DFT results

Zr3NbAl2C2 [P3m1] | HSE06 hybrid DFT (remark: doubtful: it includes the strain energy of another functional's geometry) | formation energy -0.76 eV/atom
Ni6Sn7Bi [Pm], Pb substituting for Sn (site 5 of 7), 1 in 14 | DFT (PBEsol) | density of states within about 0.4 eV of the Fermi level 0.453 states/eV per atom
Cu5Si [P-62m], neutral Cu vacancy (next to 9 Cu and 3 Si), 36-atom cell | HISS | density of states within about 0.4 eV of the Fermi level 0.242 states/eV per atom
ordered Hf0.5Ti1.5CAs(11-20) surface [P3m1], slab thickness = 6.4 Å | DFT (PBEsol) | surface energy 2.27 J/m2
Ti3Te, (111) film, about 7 Å thick | HSE06 hybrid DFT | theoretical band gap 0.00 eV
Zr5Fe2Pd [I4/mcm], Mo-on-Fe substitution, 1 of 8 replaced | r2SCAN meta-GGA | substitution energy 0.41 eV
Pd3Ag5 [Cmmm] | r2SCAN+SOC | density of states within about 0.4 eV of the Fermi level 0.357 states/eV per atom
GeSiCSn [Pmc21], Sb-on-Sn substitution, 1 of 8 replaced | HSE06 hybrid DFT | substitution energy 0.94 eV
WSSe [P-6m2] | DFT-LDA | theoretical band gap 0.74 eV [lab value: WSSe (P3m1): optical gap 1.9 eV (film, 1 layer, 0 K, photoluminescence)]
BiSbSeTe2, Sn-on-Sb substitution in a sheet, 1 of 7 replaced | DFT-LDA | theoretical widest gap near the Fermi level 0.304 eV | theoretical gap between filled and empty levels 0.000 eV
SrAgP(11-20) surface [P63/mmc], slab thickness = 4.4 Å | PET-OMAD-S+D3(BJ) (machine-learned potential) | surface energy 1.31 J/m2
CaNb3O8 [Cm] | DFT (PBEsol) | density of states within about 0.4 eV of the Fermi level 0.259 states/eV per atom
In3BiTe4 [I4/mmm], (100) surface, 6.2 Å film | r2SCAN meta-GGA | mean distance to the nearest neighbour 2.997 Å | distance between the film's outermost nuclei 3.398 Å | shortest distance between two atoms 2.893 Å
MoReSn2S8 [P1], Ge-on-Sn substitution (site 1 of 2), 1 of 6 replaced | HISS | density of states within about 0.4 eV of the Fermi level 0.171 states/eV per atom
Ta2MoGa2 [P4/mbm] | r2SCAN meta-GGA | density of states within about 0.4 eV of the Fermi level 0.340 states/eV per atom
Hf2CuSi4 [Cmcm], (001) surface, 5.5 Å film | HSE06 hybrid DFT | theoretical band gap 0.00 eV
Nb3W3Mo2 [Immm], (010) surface, 9.0 Å film | r2SCAN meta-GGA | work function 4.59 eV
α-Sr2VO4 [I4/mmm], Na-on-vanadium substitution, 1 of 5 replaced | DFT (PBEsol) (remark: doubtful) | substitution energy 3.26 eV
Cs2ZnSnTe4(100) surface [I-42m], slab thickness = 9.0 Å | DFT (PBEsol) | ionization potential 5.13 eV
MgNi4O8 [R-3m], N-on-O substitution (3-fold site), 1 of 16 replaced | r2SCAN meta-GGA (remark: not the ground state) | lattice constant a 5.660 Å | lattice constant c 14.53 Å | mean distance from the doped site to its 3 nearest neighbours 1.860 Å | change in volume per atom 0.098 %
LiH2OCl [Pmma], P-on-O substitution, 1 of 8 replaced | BEEF-vdW | theoretical widest gap near the Fermi level 2.442 eV | theoretical gap between filled and empty levels 1.551 eV
SrZn2AlSi(100) surface [I4mm], slab thickness = 10.6 Å | DFT (PBEsol) | work function 3.60 eV
BaY2Ag3, (110) film, about 8 Å thick (on the ordered crystal's own axes), with Ca for the outermost Ba | HSE06 hybrid DFT | density of states within about 0.2 eV of the Fermi level 0.725 states/eV per atom
MgInAl [P4/nmm] | mBEEF (remark: doubtful) | density of states within about 0.4 eV of the Fermi level 0.450 states/eV per atom
ordered Hf0.8Zr0.2S0.2Te1.8, neutral Te vacancy defect (site 4 of 9) in a sheet, 30-atom supercell, elemental reference states | PET-MAD-S 1.6 (machine-learned potential) | formation energy 2.44 eV
ordered SnSe1.5Te0.5 [Pm], Sb-on-Sn substitution (next to 5 Se and 1 Te), 1 of 8 replaced | r2SCAN+D3(BJ) | substitution energy 0.74 eV
Ag4GaSn [C2/m], neutral native Ag interstitial, periodic cell with 24 atoms | DFT-LDA | density of states within about 0.4 eV of the Fermi level 0.279 states/eV per atom
hexagonal WSi2 [P6222], C-on-Si substitution, 1 of 18 replaced | r2SCAN0 | theoretical widest gap near the Fermi level 0.910 eV | theoretical gap between filled and empty levels 0.910 eV [lab value: WSi2 (hexagonal, P6222): band gap 0.4 eV (film, resistivity vs temperature)]
ScInAlN3 [C2/c] | r2SCAN meta-GGA | shortest distance between two atoms 2.045 Å
SrRu2O6 [P63/mcm] | r2SCAN meta-GGA | elastic constant C44 29.71 GPa | Poisson's ratio (Hill average) 0.348 | longitudinal speed of sound in a polycrystal 5.397 km/s | transverse speed of sound in a polycrystal 2.605 km/s | elastic Debye temperature 364.6 K
In3Te4 [R-3m], Nb-on-In substitution (site 1 of 2), 1 of 12 replaced | HISS | density of states within about 0.4 eV of the Fermi level 0.302 states/eV per atom
MgHg2SeTe2 [Cm] | r2SCAN meta-GGA | hole mass (harmonic mean over directions) 0.133 m_e